Computed values

According to r2SCAN meta-GGA, Fe2IrPd in P4/mmm (biaxial ε∥ = +0.8%, (001) plane) (remark: doubtful: the average over energy may be far from the value at the Fermi level itself, and can even change the other way) has an electronic density of states near the Fermi level (within about 0.4 eV) of 0.556 states/eV per atom.
At the optB86b-vdW level, ZrTiC2 in R-3m shows an electronic density of states near the Fermi level (within about 0.2 eV) of 0.155 states/eV per atom and a Fermi velocity averaged over the Fermi surface of 5.382 10⁵ m/s.
At the vdW-DF-cx level, Ni2Sn in P63/mmc (external pressure of 10 GPa) shows an electronic density of states near the Fermi level (within about 0.2 eV) of 0.590 states/eV per atom.
At the DFT (PBEsol) level, L21 VFe2Si (with the lattice vectors of MnFe2Si) shows a mean distance to the closest neighbouring atom of 2.391 Å and an average V-site bond length (8 nearest neighbors) of 2.391 Å.
According to PBE+D3(BJ), Ge3Si3N8 in Pm (+1% uniaxial deformation along [100], cell otherwise fixed) has a computed band gap of 3.03 eV.
At the DFT (PBE) level, TiRhAl in P3m1 (remark: doubtful: differences from other cells or methods may come from unequal k-meshes, smearings or other settings) shows a c44 of 38.89 GPa, a Poisson's ratio (Hill) of 0.352, a longitudinal sound speed in the polycrystalline material of 5.512 km/s, a polycrystalline transverse sound velocity of 2.637 km/s and an elastic Debye temperature θD of 354.7 K.
At the revTPSS level, LaFeO3 in R3m shows a heat of formation of -2.39 eV atom⁻¹. In experiments on LaFeO3 (Pnma), the formation enthalpy is -1351 kJ/mol, or -2.801 eV/atom (compiled experimental thermochemistry).
According to MS2, Sr2ZrTiO6 in P4/mmm (remark: doubtful: it includes the strain energy of another functional's geometry) has a heat of formation of -3.39 eV atom⁻¹.
According to SCAN, a sheet of BiIn2SbTe6 (+2% uniaxial strain along a shortest lattice vector, other dimensions held) has a conduction band minimum below the vacuum level of 5.25 eV.
According to GFN1-xTB (tight binding), PbSi7C8 in P3m1 has a CBM effective mass of 0.53 m0.
According to DFT (PBE), CuZn2ScSe4 in I-42m (remark: without LO-TO splitting) has a highest optical phonon frequency at Γ of 271 1/cm.
According to SevenNet-0+D3(BJ) (machine-learned potential), ScPb2TaO6 in Amm2 (remark: without LO-TO splitting) has a highest optical phonon frequency at Γ of 740 1/cm. In experiments on ScPb2TaO6 (Fm-3m), the highest zone-centre phonon is 823 cm⁻¹ (single crystal, Raman scattering).
According to DFT (PBEsol), hexagonal WO3 in P6/mmm has an atomic volume of 15.0 Å^3/atom. As measured, it has a volume of 14.99 Å³/atom (diffraction).
According to SevenNet-l3i5+D3(BJ) (machine-learned potential), AgBiCl4 in C2/m has an atomic volume of 27.4 Å^3/atom.
According to r2SCAN meta-GGA, SrHfO3 in P4/mbm has a computed band gap of 4.28 eV. Experimentally, SrHfO3 (cubic perovskite, Pm-3m) has a band gap of 6.1 eV.
According to DFT (PBEsol), CoPt2Ni in Pmmm (-1.5% biaxial strain in the (100) plane) has a longest center-to-vertex distance in the Ni coordination polyhedron of 2.697 Å and a lattice strain perpendicular to the (100) planes of 1.184 %.
At the DFT-LDA level, MnS in P63/mmc shows a Fermi velocity averaged over the Fermi surface of 2.583 10⁵ m/s and a largest single-site spin moment (m_max) of 3.632 Bohr magnetons. Experiment gives MnS (α, Fm-3m) an ordered moment of 5 μB (for Mn, 4.2 K).
At the HSE06 hybrid DFT level, CeOTe in P3m1 shows a computed band gap of 0.00 eV.
According to DFT (PBEsol), SiGe in Pmma has an atomic volume of 21.4 Å^3/atom.
At the DFT (PBEsol) level, a sheet of AgBr shows an E_vac − E_VBM of 6.34 eV.
At the DFT (PBEsol) level, Sr2TiSnO6 in I4/m (-0.75% strain applied along the [001] axis) shows an atomic volume of 12.5 Å^3/atom.
According to DFT (PBE), GdAgS2 in R3m (biaxial ε∥ = -1.2%, (0001) plane) has a lattice strain perpendicular to the (0001) planes of 1.836 %.
At the DFT (PBEsol) level, KMnSb in P4/nmm shows a unit-cell parameter a of 4.495 Å, a unit-cell parameter c of 8.194 Å, a density of 4.329 g/cm³ and a mean distance to the closest neighbouring atom of 2.956 Å. Experimentally, KMnSb (P4/nmm) has a = 4.648 Å (295 K, neutron powder diffraction).
According to WC, Fe2Co2Pd3Ni in P2/m (biaxial ε∥ = +0.8%, (001) plane) has an electronic density of states near the Fermi level (within about 0.2 eV) of 0.930 states/eV per atom, a spin polarisation in the vicinity of the Fermi level of -69.11 % and a largest single-site spin moment (m_max) of 2.981 Bohr magnetons.